First-principles data

According to PBEsol, PdCl2 (Pnnm, No. 58) has a theoretical density of 3.924 g/cm^3, an avg. NN distance rNN of 2.312 Å, a lattice parameter a of 6.590 Å, a b-axis length of 6.715 Å, a unit cell dimension c of 3.391 Å and a ⟨dNN⟩ (Pd site, 4-fold coordination) of 2.312 Å. As measured, it has a density of 4 g/cm³ (orthorhombic, 291 K) and a = 3.81, b = 11, c = 3.34 Å (diffraction, on the paper's own axes).
According to GFN1-xTB (tight binding), Co2Ni3Si10 (R-3m) (+1.6% biaxial strain in the (0001) plane, other dimensions held) has a total energy per atom referenced to zero strain of 6.178 meV atom⁻¹ and a mean in-plane stress (negative in compression) of 4.003 GPa.
At the AM05 level, ZrTaC2 (R-3m, No. 166) (+2.4% [0001] uniaxial strain) shows a density of electronic states g(E) within roughly 0.2 eV on either side of the Fermi level of 0.287 states/eV per atom and an avg. Fermi velocity vF of 7.250 10⁵ m/s.
According to r²SCAN, GeSn2N4 (Pm) (remark: doubtful) has a hole eff. mass (directional harmonic avg.) of 2.032 mₑ.